{"formula": "Ga5P2As3", "sg": "Cm", "case": "Se substituting for As (site 2 of 3), 1 in 9", "expt.": "undoped GaAs0.6P0.4 (alloy, F-43m): band gap = 1.91 eV (300 K)", "xc": "DFT (PBE)", "theoretical widest gap near the Fermi level [eV]": 0.441, "theoretical gap between filled and empty levels [eV]": 0.000}
{"formula": "aluminum oxide (Al₂O₃)", "case": "(0001) slab, thickness ≈ 13 Å, In substituted for the outermost Al", "xc": "HSE06@PBE", "theoretical smallest direct gap [eV]": 3.614}
{"formula": "Ga₄AlN₃P₂", "sg": "R3m", "case": "(112̄0) slab, slab thickness = 6.8 Å", "xc": "DFT (PBEsol)", "surface energy [J/m²]": 0.66}
{"formula": "Al₂NP", "sg": "R3m", "xc": "r2SCAN+rVV10", "formation energy [eV per atom]": -0.82}
{"formula": "silicon carbide (SiC)", "sg": "P3m1", "xc": "DFT (PBE)", "lattice constant a [Å]": 3.098, "lattice constant c [Å]": 7.867}
{"formula": "ordered In₀.₈Ga₀.₂As₀.₄Sb₀.₆", "sg": "R3m", "case": "(112̄0) slab, slab thickness = 6.7 Å", "xc": "r2SCAN meta-GGA", "remark": "doubtful: it includes the strain energy of another functional's geometry", "surface energy [J/m²]": 0.50}
{"formula": "zircon-type lutetium arsenate", "case": "Mo dopant on an As site (MoAs), site fraction 1/8", "xc": "DFT (PBE)", "net spin moment of the cell [μB]": 1, "largest spin moment on one atom [μB]": 0.679}
{"formula": "Ba₆N₂BiSb", "sg": "P6̄m2", "xc": "RPBE", "volume [Å³ per atom]": 36.7}
{"formula": "ordered AlP₀.₈As₀.₂", "sg": "R3m", "case": "S dopant on a P site (SP) (site 1 of 4), site fraction 1/12", "xc": "HSEsol", "theoretical widest gap near the Fermi level [eV]": 1.786, "theoretical gap between filled and empty levels [eV]": 0.000}
{"formula": "Li₂F", "sg": "P3̄m1", "case": "(112̄0) slab, slab thickness = 4.3 Å", "xc": "DFT (PBE)", "mean distance to the nearest neighbour [Å]": 1.841, "distance between the film's outermost nuclei [Å]": 2.858, "shortest distance between two atoms [Å]": 1.819}
{"formula": "zincblende beryllium telluride", "expt.": "smallest direct gap = 4.1 eV (298 K)", "xc": "HSE06@PBE", "theoretical smallest direct gap [eV]": 4.435}
{"formula": "ordered LiTa₀.₅Nb₀.₅O₃", "sg": "R3", "xc": "DFT (PBE)", "energy of mixing from LiNbO3 and LiTaO3 in the R-3 structure [meV/atom]": 1.588}
{"formula": "NiAs-type SnCu", "case": "neutral Cu vacancy (VCu), 32-atom cell, Cu-rich growth conditions", "xc": "DFT (PBE)", "remark": "doubtful: it includes the strain energy of another functional's geometry", "formation energy [eV]": -0.04}
{"formula": "LiH", "sg": "Fm-3m", "case": "Mg substituting for Li, 1 in 27", "xc": "vdW-DF-cx", "remark": "doubtful", "substitution energy [eV]": 1.93}
{"formula": "STO (SrTiO₃)", "sg": "Amm2", "case": "neutral O vacancy (VO) (site 1 of 2), 40-atom simulation cell", "expt.": "undoped SrTiO3 (Pm-3m): band gap = 3.2 eV (298 K)", "xc": "vdW-DF2", "theoretical widest gap near the Fermi level [eV]": 2.142, "theoretical gap between filled and empty levels [eV]": 0.000}
{"formula": "Y4MgZnS8", "sg": "F-43m", "case": "P substituting for S (next to 1 Zn), 12.5% P", "xc": "mBJ", "net spin moment of the cell [μB]": 1, "largest spin moment on one atom [μB]": 0.398}
{"formula": "PdS2", "sg": "Pbca", "case": "(010) surface, 11.2 Å film", "xc": "DFT-LDA", "density of states within about 0.2 eV of the Fermi level [states/eV per atom]": 0.281}
{"formula": "SnGeSe4", "sg": "P2/m", "case": "sheet, 1 layer", "xc": "PBE+D3(BJ)", "electron affinity [eV]": 5.48}
{"formula": "MnCo", "sg": "Pm3̄m", "case": "(110) slab, slab thickness = 7.9 Å", "xc": "DFT (PBEsol)", "density of states within about 0.2 eV of the Fermi level [states/eV per atom]": 1.212, "spin polarisation near the Fermi level [%]": 33.13, "largest spin moment on one atom [μB]": 3.050}
{"formula": "Sn3SiS8", "case": "sheet", "xc": "DFT (PBE)", "electron affinity [eV]": 5.40}
{"formula": "In3Al3N4P2", "sg": "P3m1", "case": "neutral In vacancy (site 2 of 3), 36-atom cell, from the pure elements", "xc": "PBE+D3", "formation energy [eV]": -0.61}
{"formula": "anhydrite (CaSO4)", "sg": "Cmcm", "case": "(001) surface, 7.0 Å film", "xc": "DFT (PBEsol)", "electron affinity [eV]": 1.67}
{"formula": "calcium copper oxychloride (Ca₂CuO₂Cl₂)", "sg": "I4/mmm", "case": "(100) slab, slab thickness = 9.6 Å", "xc": "DFT (PBEsol)", "mean distance to the nearest neighbour [Å]": 2.273, "distance between the film's outermost nuclei [Å]": 7.810, "shortest distance between two atoms [Å]": 1.905}
{"formula": "Ba2YCu3O8", "sg": "P4/mmm", "case": "S substituting for O (site 1 of 3), 6.25% S", "xc": "r2SCAN meta-GGA", "lattice constant a [Å]": 3.932, "lattice constant c [Å]": 11.71, "mean distance from the doped site to its 2 nearest neighbours [Å]": 2.157, "change in volume per atom [%]": 5.073}
{"formula": "ordered In₀.₅Al₀.₅GaS₃", "sg": "Cm", "case": "(010) slab, slab thickness = 5.5 Å", "xc": "HSE06@PBE", "electron affinity [eV]": 3.98}
{"formula": "ordered Sn₀.₂₅Ge₀.₂₅Si₀.₅O₂", "sg": "C2", "xc": "HSE06@PBE", "theoretical widest gap near the Fermi level [eV]": 5.149, "theoretical gap between filled and empty levels [eV]": 5.149}
{"formula": "MgCd₂S₃", "sg": "Imm2", "case": "(010) slab, slab thickness = 18.4 Å", "xc": "PET-OMAD-S (machine-learned potential)", "surface energy [J/m²]": 0.44}
{"formula": "NbWTi2O8", "sg": "Cmmm", "case": "neutral O vacancy (next to 1 Nb, 1 Ti and 1 W), 24-atom cell", "xc": "DFT (PBE)", "density of states within about 0.4 eV of the Fermi level [states/eV per atom]": 0.399}
{"formula": "GeSi₅", "sg": "P3m1", "case": "neutral Si vacancy (VSi) (site 3 of 10), 48-atom cell, Si-rich growth conditions", "xc": "revPBE", "remark": "doubtful: it includes the strain energy of another functional's geometry", "formation energy [eV]": 2.76}
{"formula": "AlSe", "sg": "C2/m", "case": "sheet, 4 layers", "xc": "r2SCAN+D3(BJ)", "remark": "doubtful", "mean spacing of the layers [Å]": 5.513}
{"formula": "insizwaite (platinum dibismuthide)", "case": "(001) slab, slab thickness = 6.7 Å", "xc": "rev-vdW-DF2", "work function [eV]": 4.38}
{"formula": "ordered Hg₀.₅Zn₀.₅O", "sg": "P3m1", "case": "(112̄0) slab, slab thickness = 8.3 Å", "xc": "DFT (PBEsol)", "surface energy [J/m²]": 0.37}